Calculated properties

Crystal & Space group & Method & Enthalpy of formation [eV atom⁻¹] & expt. \\
\hline
tetragonal TiO$_2$ & I4/mmm, #139 & HSE06 & -3.18 & TiO2 (phase not stated): formation enthalpy -944.7 kJ/mol (298 K) \\
CaFe2O4-type Sc$_2$SrO$_4$ & - & r²SCAN & -3.65 & - \\
Li3CuSbO5 & P-1 & r²SCAN & -1.73 & - \\
TlLu2CuS4 & R3m & r²SCAN+rVV10 & -1.62 & - \\
orthorhombic Ga$_6$Fe$_4$Mn$_2$Nb & Immm, #71 & r²SCAN & -0.18 & - \\
CrOsCu & P-3m1 & GGA-PBE & 0.13 & - \\
orthorhombic BeSiN$_2$ & Pmc2$_1$, #26 & r²SCAN & -1.40 & - \\
tetragonal AlGa$_2$U & P4/mmm, #123 & r²SCAN & -0.36 & - \\
orthorhombic MoNaRbO$_4$ & Pna2$_1$, #33 & r²SCANh & -2.21 & - \\
orthorhombic AuSr$_2$N & Cmcm, #63 & GGA-PBE & -0.63 & - \\
rhombohedral Mn$_2$NaF$_6$ & R3, #146 & r²SCAN+U & -2.87 & - \\
tetragonal GaNb$_5$Zr$_2$ & P4/mmm, #123 & GGA-PBE & -0.13 & - \\
cubic SnGaLi & F$\bar{4}$3m, #216 & GGA-PBE & -0.21 & - \\
monoclinic Mo$_{11}$K$_5$O$_{31}$ & P2, #3 & r²SCAN+U & -2.03 & - \\
monoclinic Li$_8$O$_7$B$_2$ & C2/c, #15 & r²SCAN & -2.31 & - \\
monoclinic AuRbCl$_4$ & C2/c, #15 & r²SCAN & -1.14 & formation enthalpy -614 kJ/mol, or -1.06 eV/atom (isoperibol solution calorimetry) \\